Calculated properties

| Formula | Symmetry | Theory | Result | lab value |
|---|---|---|---|---|
| Fe2CrO4 | Imma, #74 | r2SCAN+U | crystallographic density D_x 5.03 g/cc; energy relative to the most stable decomposition products 10 meV per atom | - |
| MnFe3Ge2 | Amm2, #38 | r²SCAN | heat of formation -0.05 eV per atom | - |
| Ag2BiTeI3 | Amm2, #38 | r2SCAN+rVV10 | crystallographic density D_x 6.40 g/cc; energy relative to the most stable decomposition products 18 meV per atom; atomization energy per atom 2.56 eV per atom | - |
| Na2CdS2 | Iba2 | r²SCAN | mean atomic volume 24.0 Å3/atom | - |
| Co2Mn3O8 | C2/m, #12 | r2SCAN+U | mean atomic volume 10.5 Å3/atom | Co2Mn3O8 (Pmn21): volume = 10.16 Å³/atom (diffraction) |
| RaOs2O6 | P-31m | r²SCAN | heat of formation -1.64 eV per atom | - |
| TlLaSe2 | Fd-3m | r2SCAN+rVV10 | calculated band-gap energy 1.69 eV | - |
| TaNCl | Pmmn, #59 | r²SCAN | calculated band-gap energy 0.00 eV | - |
| Li12LaMg16 | I-43m | r²SCAN | crystallographic density D_x 1.57 g/cc; atomization energy per atom 1.74 eV per atom; density of states at the Fermi level 0.365 per eV per atom | - |
| Fe3CoN | Pm-3m, #221 | r²SCAN | net magnetic moment μ 1.98 Bohr magnetons per atom | - |
| LiMnO2 | Cm, #8 | r2SCAN+U+rVV10 | maximum on-site magnetic moment 3.27 μB; volume magnetization μ_0M 0.00 T; energy of the lowest non-ferromagnetic order relative to the ferromagnetic state -48.4 meV per magnetic atom | LiMnO2 (Pmmn): ordered moment = 3.69 μB (for Mn, at 11 K, by neutron diffraction, on a powder) |
| HfIrBe | P63/mmc, #194 | r²SCAN | heat of formation -0.69 eV per atom | - |